DFT results

With hybrid DFT (HSE06), we obtain for Hg3AsS4Cl [P63mc] a theoretical band gap of 2.21 eV. Experiment gives Hg3AsS4Cl (P63mc) a band gap of 2.41 eV (optical absorption).

Calculations on rhombohedral potassium iodate with hybrid DFT (HSE06) yield a theoretical least direct gap of 3.63 eV. Measurements on KIO3 (P1) find an optical gap of 4.02 eV (single crystal, 298 K, optical absorption edge).

With DFT-PBE, we obtain for Li2PbO2 [P-3m1] a theoretical band gap of 1.43 eV.

With DFT (r2SCAN), we obtain for magnesium germanium nitride (MgGeN2) [I-42d, No. 122] a density-of-states mass of the electrons of 0.25 mₑ, an electron mass in the lightest direction of 0.24 mₑ, an electron mass in the heaviest direction of 0.27 mₑ, an electrons' distance to the next band at their edge of 0.74 eV, a density-of-states mass of the holes of 1.31 mₑ and a hole mass in the lightest direction of 0.86 mₑ.

Calculations on HfBaLiO2N [Cmcm, No. 63] (temperature: 300) with Boltzmann equation in PET-MAD, on a structure that the potential relaxed and DFT didn't yield a mean lattice thermal conductivity at 300 K by the Boltzmann equation in a learned potential of 7.62 W/(m K), a mean lattice thermal conductivity with one isotope of each element at 300 K by the Boltzmann equation in a learned potential of 7.72 W/(m K), a mean width of the phonons, as a share of their frequency, at 300 K by the Boltzmann equation in a learned potential of 2.8 %, a share of the lattice thermal conductivity that is tunnelling between modes at 300 K by the Boltzmann equation in a learned potential of 5 %, a share of the heat-carrying phonons' scattering that is by four-phonon collisions at 300 K by the Boltzmann equation in a learned potential of 6 % and a free path beyond which half of the heat is carried at 300 K by the Boltzmann equation in a learned potential of 32.3 nm.

Calculations on Rb3Lu2(AsO4)3 [R-3c] with DFT (r2SCAN) yield a static permittivity of 8.1.

With DFT (r2SCAN), we obtain for barium tellurite (BaTeO3) [P21/m, No. 11] a net moment of 0.00 μB per atom.

Calculations on Ga2Li2TeSe3 [C2, No. 5] with PBEsol, with the gap widened to HSE06's yield an electronic permittivity with the gap widened to HSE06's of 5.6 and a static permittivity with the gap widened to HSE06's of 8.3.

Calculations on Al2Mg2Se4S [P-3m1, No. 164] with rev-vdW-DF2 yield a volume of 22.7 Å³ per atom.

Calculations on L21 TiRu2Ge with DFT (r2SCAN) yield a density of 9.73 g/cm³, an energy above competing phases of -208 meV/atom and a cohesive energy of 6.05 eV/atom.

With r2SCAN's bands fitted to HSE06's (with spin-orbit coupling), we obtain for CuLuTe2 [R3m, No. 160] a band gap of the bands used, in HSE06 with spin-orbit coupling, negative for an overlap of 0.71 eV.

Calculations on Ti2LaO5F [Pnma, No. 62] with DFT (r2SCAN) yield a density of 5.01 g/cm³, an energy above competing phases of 13 meV/atom and a cohesive energy of 6.77 eV/atom.

Calculations on Sr2GeS4 [P21, No. 4] with r2SCAN+rVV10 yield a volume of 25.0 Å³ per atom.

Calculations on Ba4P2I [R-3m, No. 166] with optB86b-vdW yield a net moment of 0.00 μB per atom.

With DFT (r2SCAN), we obtain for FeNiBe3 [Cmcm] an energy of formation of -0.18 eV per atom.

With DFT (r2SCAN), we obtain for TiBeC [P-6m2] a resistivity at 300 K of 12.6 μΩ cm.

With DFT (r2SCAN), we obtain for Ga3AlO6 [R3] a mean electron mass of 0.31 electron masses.

Calculations on Ti2O3F [P4/mmm, No. 123] with DFT-PBEsol yield a net moment of 0.00 μB per atom.

With DFT (r2SCAN), we obtain for Pd5Tl2Se4S2 [C2/m, No. 12] a density of 8.08 g/cm³, an energy above competing phases of 60 meV/atom, a cohesive energy of 3.52 eV/atom and a states at Fermi level of 0.17 per eV per atom.

Calculations on IrSi3P3 [Cm, No. 8] with r2SCAN+rVV10 yield a density of 5.28 g/cm³, an energy above competing phases of -111 meV/atom and a cohesive energy of 5.20 eV/atom.

Calculations on yttrium dialuminide (YAl2) [P63/mmc, No. 194] with DFT (r2SCAN) yield a width of the hyperbolic range of photon energy of 0.00 eV, a chroma C* of 1, a lightness L* of 80, a redness a* of 1, a yellowness b* of 0.00 and a least plasma energy over polarisations of 3.74 eV.

With DFT (r2SCAN), we obtain for Sc2NH [P3m1, No. 156] a volume of 12.1 Å³ per atom.

Calculations on xenotime erbium phosphate with PBEsol, Reuss's bound at 300 K yield a Reuss bulk modulus at 300 K by PBEsol of 147 GPa. When it is measured, the bulk modulus is 168 GPa.

With HSE06+TS (on r2SCAN+D4's structures), we obtain for Nb2O7Te [C2, No. 5] (scheme: MBD-FI, parts: layers) an exfoliation energy in HSE06+TS of 56.8 meV/Å².